First-principles data

cubic barium hafnium platinum oxide Ba2HfPtO6 (Fm-3m) by r²SCAN+D3(BJ)-ATM => orientationally averaged electronic relative permittivity ε_r,∞ 5.402, directionally averaged long-wavelength refractive index 2.324, Δn (n_e − n_o) 0.000
cubic perovskite TaLiO3 by DFT (r2SCAN) => orientationally averaged electronic relative permittivity ε_r,∞ 4.685, directionally averaged long-wavelength refractive index 2.164, Δn (n_e − n_o) 0.000; vs lab value: TaLiO3 (R3c): electronic permittivity 4.75 (single crystal, at 500 nm, along c, square of index near 500 nm, not long-wavelength limit), refractive index 2.18 (at 633 nm, zero field), size of the birefringence 0.002 (stoichiometric, negative sign)
NaLuO2 (P63/mmc) by PBEsol+D3(BJ) => orientationally averaged electronic relative permittivity ε_r,∞ 3.728, directionally averaged long-wavelength refractive index 1.931, Δn (n_e − n_o) -0.259
tetragonal AgK4RbO2Te (P4/mmm) by AK13 => orientationally averaged electronic relative permittivity ε_r,∞ 2.788, directionally averaged long-wavelength refractive index 1.670
monoclinic Ga4B2N4AsP (Cm) by DFT (PBEsol) (remark: doubtful) => orientationally averaged electronic relative permittivity ε_r,∞ 8.149, directionally averaged long-wavelength refractive index 2.855
orthorhombic aluminum indium oxide Al3InO4 (Amm2) by DFT (PBEsol) => orientationally averaged electronic relative permittivity ε_r,∞ 4.615, directionally averaged long-wavelength refractive index 2.148
orthorhombic Cd3MgSe2S2 (Cmm2) by DFT (LDA) (remark: doubtful) => orientationally averaged electronic relative permittivity ε_r,∞ 6.355, directionally averaged long-wavelength refractive index 2.521
CsRbPb2I6 (Pmn21) by DFT (r2SCAN) => orientationally averaged electronic relative permittivity ε_r,∞ 4.366, directionally averaged long-wavelength refractive index 2.090
tetragonal rubidium sodium cadmium telluride RbNaCdTe2 (I-4m2) by DFT (PBEsol) (remark: doubtful) => orientationally averaged electronic relative permittivity ε_r,∞ 6.408, mean phonon thermal conductivity κ_ph at a temperature of 300 K 0.618 W/m-K, basal-plane (⊥ c) lattice thermal conductivity at T = 300 K 0.723 W/m-K, κ_L,c(300 K) 0.407 W/m-K, average lattice thermal conductivity of the isotopically pure crystal at 300 K 0.620 W/m-K, directionally averaged long-wavelength refractive index 2.531
orthorhombic AuLaSrSTe2 (Cmcm), +1.6% biaxial strain in (001), no Poisson relaxation by DFT (PBEsol) (remark: doubtful) => orientationally averaged electronic relative permittivity ε_r,∞ 10.05, directionally averaged long-wavelength refractive index 3.171
tetragonal lanthanum scandium silver fluoride LaScAg2F8 (I4/mmm) by DFT (PBEsol) => orientationally averaged electronic relative permittivity ε_r,∞ 2.991, directionally averaged long-wavelength refractive index 1.729, Δn (n_e − n_o) 0.000
triclinic Hf2SrBa3SeS7 (P1) by DFT (PBEsol) => orientationally averaged electronic relative permittivity ε_r,∞ 5.038, directionally averaged long-wavelength refractive index 2.244
monoclinic Mg3GeC2N6 (C2/m) by DFT (PBEsol) (remark: doubtful: it relaxed to a cell whose proportions differ from the given one's by over 8%) => orientationally averaged electronic relative permittivity ε_r,∞ 4.193, directionally averaged long-wavelength refractive index 2.048
monoclinic barium zinc cadmium oxide Ba2ZnCd3O6 (C2) by DFT (r2SCAN) (remark: doubtful) => orientationally averaged electronic relative permittivity ε_r,∞ 4.730, directionally averaged long-wavelength refractive index 2.175
monoclinic Zn2Ag2TeO6 (C2/m) by DFT (PBEsol) (remark: doubtful) => orientationally averaged electronic relative permittivity ε_r,∞ 4.553, directionally averaged long-wavelength refractive index 2.134
tetragonal strontium bismuth oxide Sr4Bi2O (I4mm) by DFT (LDA) (remark: doubtful) => orientationally averaged electronic relative permittivity ε_r,∞ 12.19, directionally averaged long-wavelength refractive index 3.491
Mg2Zn3STe4 (R3m) by DFT (PBEsol) (remark: doubtful) => orientationally averaged electronic relative permittivity ε_r,∞ 7.316, mean phonon thermal conductivity κ_ph at a temperature of 300 K 2.125 W/m-K, basal-plane (⊥ c) lattice thermal conductivity at T = 300 K 2.186 W/m-K, κ_L,c(300 K) 2.003 W/m-K, average lattice thermal conductivity of the isotopically pure crystal at 300 K 2.155 W/m-K, directionally averaged long-wavelength refractive index 2.705
rhombohedral lanthanum scandium oxide LaScO3 (R-3) by DFT (PBEsol) => orientationally averaged electronic relative permittivity ε_r,∞ 4.815, directionally averaged long-wavelength refractive index 2.194, Δn (n_e − n_o) -0.049; vs lab value: LaScO3 (Pnma): refractive index 2.11 (film, ellipsometry at 400 nm)
orthorhombic Au4Cs4Se2TeS (Imm2) by DFT (PBEsol) => orientationally averaged electronic relative permittivity ε_r,∞ 4.877, directionally averaged long-wavelength refractive index 2.208
rhombohedral Al2YCNO (R-3m) by DFT (PBEsol) (remark: doubtful) => orientationally averaged electronic relative permittivity ε_r,∞ 7.825, directionally averaged long-wavelength refractive index 2.797
hexagonal copper gold aluminum oxide CuAuAl2O4 (P-6m2), (1+1) SL by DFT (PBEsol) => orientationally averaged electronic relative permittivity ε_r,∞ 7.295, mean phonon thermal conductivity κ_ph at a temperature of 300 K 34.47 W/m-K, basal-plane (⊥ c) lattice thermal conductivity at T = 300 K 40.09 W/m-K, κ_L,c(300 K) 23.21 W/m-K, average lattice thermal conductivity of the isotopically pure crystal at 300 K 34.68 W/m-K, directionally averaged long-wavelength refractive index 2.701
orthorhombic rubidium sodium gold antimonide RbNaAuSb (Ama2) by EV93 (remark: doubtful) => orientationally averaged electronic relative permittivity ε_r,∞ 8.379, directionally averaged long-wavelength refractive index 2.895
orthorhombic francium cesium copper bromide Fr2Cs2CuBr3 (Cmmm) by r²SCAN+D3(BJ) => orientationally averaged electronic relative permittivity ε_r,∞ 2.966, directionally averaged long-wavelength refractive index 1.722
Ca3PbS4 (P4/mmm), at 4 GPa by DFT (PBEsol) (remark: doubtful) => orientationally averaged electronic relative permittivity ε_r,∞ 8.524, directionally averaged long-wavelength refractive index 2.920